Simulation summary

* hexagonal yttrium orthoferrite (P63/mmc), +3% biaxial strain in the (0001) plane: SCAN (remark: not the ground state) magnetic moment per atom 1.00 μ_B/atom
* ordered Sn0.25Ge0.5Si0.25O2 (Immm), +1.5% uniaxial strain along [001]: DFT (PBEsol) volume per atom 9.9 Å3/atom
* rock salt magnesium sulfide (Fm-3m): DFT (PBEsol) polycrystalline Poisson's ratio ν (Hill average) 0.216, polycrystalline longitudinal sound velocity 7.504 km/s, S-wave velocity of the polycrystalline material 4.516 km/s, Debye temperature from elastic constants 574.0 K
* Fe3CoPt4 (C2/m), +0.5% uniaxial strain along [001]: DFT (PBE) volume per atom 13.9 Å3/atom
* ordered In0.5Ga0.5P (Cm), at 2 GPa: PBE+D3 hole eff. mass (directional harmonic avg.) 0.180 m_0
* YSc2InN4 (P2/m): PET-OMAD-S (machine-learned potential) volume per atom 12.3 Å3/atom
* ordered CsPbCl1.5Br1.5 (Pmmm), +0.8% uniaxial strain along [010]: SevenNet-0 (machine-learned potential) strain energy 0.323 meV atom⁻¹, tension-positive uniaxial stress 0.316 GPa
* PdNiGeSi (Pmn21): PET-OMat-S (machine-learned potential) Voigt–Reuss–Hill shear modulus 49.04 GPa, Hill-averaged Young's modulus 131.3 GPa
* ZrWN2 (P-3m1): PET-OMat-S (machine-learned potential) elastic modulus C44 231.2 GPa
* Na2ZnS2 (Ibam): HSE06@PBE calculated Eg (direct) 3.391 eV
* Al3PNSb (Imm2): MACE-MPA-0 (machine-learned potential) (remark: doubtful: it relaxed to a cell whose proportions differ from the given one's by over 8%) bulk modulus 93 GPa
* Cr2PCl (R3m): rev-vdW-DF2 enthalpy of formation 0.07 eV/atom
* Hg2BiCl (R3m): r2SCAN meta-GGA (remark: doubtful: it includes the strain energy of another functional's geometry) enthalpy of formation -0.15 eV/atom
* Hf7V (P-6m2): PET-OMat-S (machine-learned potential) softest optical mode frequency at q = 0 (negative if unstable) 30.61 cm^-1
* ordered YIn1.5Ga0.5N3 (Pmm2), at 4 GPa: DFT (PBEsol) lattice parameter a 3.279 Å, lattice parameter b 4.678 Å, lattice constant c 9.769 Å, ρ_calc 7.492 g/cm³, nearest-neighbor distance averaged over all atoms 2.278 Å, average nearest-neighbor distance at the 6-coordinate Ga site 2.248 Å
* Hf3C2N (C2/m), +0.75% biaxial strain in the (010) plane: DFT (PBEsol) volume per atom 12.1 Å3/atom
* TiCr3Al2C2 (P3m1): rSCAN near-Fermi-level density of states (DOS, window half-width ≈ 0.2 eV) 0.537 states/eV per atom
* iron (Im-3m), spins alternating (001) planes: DFT (PBEsol) magnetic moment per atom 0.00 μ_B/atom; vs observed: Fe (Im-3m): saturation moment per atom = 2.22 μB (bulk)
* Sb2SSeTe (R3m), -1.5% biaxial strain in the (0001) plane: PBE0 (remark: doubtful: the step to a band edge, which was taken from another method's bands, may not hold here) calculated band gap 0.90 eV
* 19H-silicon carbide, -1% biaxial strain in the (10-10) plane: Vashishta (force field) volume per atom 10.2 Å3/atom; vs observed: unstrained SiC (P3m1): volume = 10.34 Å³/atom (diffraction)
* YSc2In2N5 (R-3m), -0.5% biaxial strain in the (11-20) plane: DFT (PBEsol) volume per atom 12.2 Å3/atom
* ZrTi3O8 (Cm), +2% biaxial strain in the (010) plane: CHGNet 0.3.0 (machine-learned potential) strain energy 5.843 meV atom⁻¹, mean in-plane normal stress in the tension-positive convention 3.658 GPa
* NbSn2S6 (P-3m1): DFT-LDA volume per atom 20.4 Å3/atom
* ZrVSb2Cl2, sheet: DFT-LDA near-Fermi-level density of states (DOS, window half-width ≈ 0.2 eV) 0.600 states/eV per atom
* TaSiC2 (P3m1): DFT (PBEsol) lattice parameter a 3.212 Å, lattice constant c 16.33 Å, ρ_calc 7.955 g/cm³, nearest-neighbor distance averaged over all atoms 1.958 Å, distance from silicon to the closest atom in its first coordination shell 1.876 Å, maximum first-shell bond length around silicon 1.971 Å
* ordered MoS1.5Te0.5 (P3m1), -4.5% biaxial strain in the (0001) plane: LDA+SOC hole eff. mass (directional harmonic avg.) 0.780 m_0
* ordered CsSrCl1.5Br1.5 (P-4m2): DFT (PBE) volume per atom 40.7 Å3/atom
* ordered Ge0.5Si0.5O2 (C2), +2.4% biaxial strain in the (001) plane, other dimensions held: DFT (PBEsol) strain energy 2.901 meV atom⁻¹, mean in-plane normal stress in the tension-positive convention 1.536 GPa
* VZn3 (Pm-3m), -3% biaxial strain in the (001) plane: SevenNet-0 (machine-learned potential) strain energy 10.29 meV atom⁻¹, mean in-plane normal stress in the tension-positive convention -4.214 GPa
* niobium phosphide (I41md), -0.75% biaxial strain in the (100) plane: DFT (PBEsol) calculated band gap 0.00 eV; vs observed: unstrained NbP (I41md): band gap = 0 eV (a metal, no gap)
* Te2MoO9 (Cmmm): SevenNet-l3i5 (machine-learned potential) volume per atom 15.1 Å3/atom
* Zr2Ti2NbN5 (Immm), +1.5% biaxial strain in the (100) plane: r2SCAN meta-GGA near-Fermi-level density of states (DOS, window half-width ≈ 0.2 eV) 0.393 states/eV per atom, mean in-plane normal stress in the tension-positive convention 7.711 GPa